At the a test of r2SCAN's magnetic order (no splitting calculated) level, NiCr2S4 (space group C2/m) shows an average altermagnetic splitting ⟨ΔE⟩ from HSE06 of 0.000 eV.
At the r2SCAN meta-GGA level, V2CoH6 (space group No. 71) shows a magnetic moment per atom of 0.00 μB/atom.
At the r2SCAN+rVV10 level, Ca2Y3Bi3 (space group P63/mcm) shows a formation energy per atom of -0.90 eV/atom.
According to r2SCAN+rVV10, IrPtSnSiSb (space group No. 129) has a cell volume per atom of 19.8 A^3/atom.
According to RPBE, FeB2 (space group Pmmn) (compare: mixture) has a volume V from the Hammer–Hansen–Nørskov functional (RPBE) of 7.81 A^3/atom, a RPBE formation energy of -0.239 eV/atom and a largest atomic magnetic moment calculated with the RPBE functional of 0.00 Bohr magnetons. Measurements on FeB2 (P6/mmm) find a volume of 8.12 Å³/atom (diffraction).
According to r2SCAN meta-GGA, the HfTi7(11-20) surface (space group No. 187) has a surface energy per unit area of 2.00 J/m^2.
According to r2SCAN meta-GGA, BiGa2OF7 (space group No. 44) has a crystallographic density Dx of 5.30 g/cm^3, a formation energy ΔEcp relative to the most competing phases of 66 meV/atom and a cohesive energy of the solid of 4.15 eV/atom.
According to r2SCAN+DMFT at 600 K with a fixed double counting, paramagnetic, Mn2MoSi (space group Fm-3m) (double counting: fixed, bands: r2scan, kelvin: 600) has a gap in the paramagnetic DMFT spectral function of 0.0 eV, a DMFT quasiparticle mass enhancement m*/mb of 1.20, an electronic specific heat coefficient γ per formula unit from dynamical mean-field theory of 4.4 mJ/(mol K²), a maximum persistent local magnetic moment along one axis in the paramagnetic state (DMFT) of 0.10 Bohr magnetons and a maximum DMFT instantaneous local moment √⟨m_z²⟩ of 1.74 Bohr magnetons.
At the r2SCAN+U level, CoO (space group No. 131) (remark: not an altermagnet) shows a transport spin polarization for the optimal current direction of 0.00 %, a maximum altermagnetic splitting ΔE_max of 0.00 eV and an average altermagnetic (AM) splitting of opposite-spin bands of 0.000 eV.
According to HSE06 hybrid DFT, K2Mg2TeO6 (space group No. 12) has a calculated minimum direct band gap of 5.27 eV and a calculated band gap with SOC of 4.96 eV.
At the r2SCAN meta-GGA level, ZrNbMn3Al (space group No. 186) shows a wavenumber of the lowest optical phonon at the Γ point of 116 1/cm and a highest Γ-point phonon frequency without LO–TO splitting of 392 1/cm.
According to r2SCAN+rVV10, AgBi3 (space group No. 229) has a formation energy per atom of 0.23 eV/atom.